Within PBEsol, Sc$_5$FeGe$_2$ (I4/mcm) is found to have a computed energy band gap of 0.00 eV.
Within r²SCAN+rVV10, MoCl3 (P-62m) is found to have a computed energy band gap of 1.91 eV.
Within HSE06, NbIBr$_3$ (Cc) is found to have a computed energy band gap of 0.91 eV.
Within optB86b-vdW, tetragonal BiOBr is found to have a computed energy band gap of 2.14 eV. Measurements on it find a band gap of 2.87 eV.
Within HSE06, BaAgO$_2$(NO$_3$) (C222$_1$) is found to have a computed energy band gap of 2.89 eV.
RbPbCl3 (Pnma) was studied in HSE06, where its computed energy band gap equals 4.99 eV.
Within HSE06, VReO$_6$ (Cm) is found to have a computed energy band gap of 2.88 eV.
Within r2SCAN, Li$_4$BeTeBr$_4$ (P3m1) is found to have a computed energy band gap of 3.61 eV.
Within r²SCAN+D4, WAsOF$_7$ (P1) is found to have a computed energy band gap of 4.53 eV.
Li$_5$ON (P6$_3$/mmc) was studied in HSE06, where its computed energy band gap equals 3.72 eV.
Zr$_3$Te$_2$S$_4$ (P3m1) was studied in r²SCAN+rVV10, where its computed energy band gap equals 0.00 eV.
LaCoSn (Pnma) was studied in r2SCAN, where its computed energy band gap equals 0.00 eV.
RbYS2 (R-3m) was studied in PBE, where its computed energy band gap equals 2.35 eV. Experimentally, RbYS2 (R-3m) has an optical gap of 4.04 eV (at room temperature, from photoluminescence excitation spectra, on an Eu-doped single crystal).
Within DD-r²SCANH, NaLi$_5$(CO$_3$)$_3$ (P1) is found to have a computed energy band gap of 10.00 eV.
Within HSE06, MgVO$_2$ (R$\bar{3}$m) is found to have a computed energy band gap of 3.30 eV.
Within r2SCAN, RbBiF$_6$ (P4$_3$) is found to have a computed energy band gap of 3.96 eV.
Bi2OS2 (P4/nmm) was studied in HSE06, where its computed energy band gap equals 1.31 eV. As measured, Bi2OS2 (P4/nmm) has a band gap of 0.99 eV (tetragonal layered, CeOBiS2 type, powder, diffuse reflectance).
Sr$_3$AsF$_3$ (Pm$\bar{3}$m) was studied in HSE06, where its computed energy band gap equals 2.52 eV.
Within r²SCAN+rVV10, Rb$_2$PbSnO$_3$ (R3m) is found to have a computed energy band gap of 1.46 eV.
Within HSE06, Ag2Se (P4212) is found to have a computed energy band gap of 0.42 eV. When Ag2Se (β, orthorhombic, P212121) is measured, the band gap is 0.15 eV (bulk).
Fe$_2$SeS$_3$ (P2$_1$) was studied in HSE06, where its computed energy band gap equals 1.92 eV.
Ca2PbSnTe4 (P4/mmm) was studied in HSE06, where its computed energy band gap equals 0.79 eV.
Within DD-r²SCANH with spin-orbit coupling, Lu$_4$BiO$_4$Br (Imma) is found to have a computed energy band gap of 1.74 eV.
Within HSE06, BiCuO2 (P21/m) is found to have a computed energy band gap of 1.81 eV.
YScO3 (Pnma) was studied in HSE06, where its computed energy band gap equals 6.33 eV. Measurements on YScO3 (amorphous) find a band gap of 6.0 eV (film).
Ge$_2$As$_2$Se$_5$ (P$\bar{3}$m1) was studied in HSE06, where its computed energy band gap equals 0.74 eV.
BiRhO$_3$ (Pnma) was studied in HSE06, where its computed energy band gap equals 1.72 eV. When it is measured, the band gap is 1.3 eV (powder, diffuse reflectance).
Within HSE06, ThIrSb (F$\bar{4}$3m) is found to have a computed energy band gap of 1.07 eV.
VTcO$_4$ (I4$_1$md) was studied in r²SCAN+U, where its computed energy band gap equals 0.00 eV.
Within r2SCAN, KPdF3 (I4/mcm) is found to have a computed energy band gap of 1.91 eV.
Within HSE06, ScAgGe (F$\bar{4}$3m) is found to have a computed energy band gap of 0.00 eV.
Within HSEsol, BaBeSi$_2$Te$_6$ (P1) is found to have a computed energy band gap of 1.90 eV.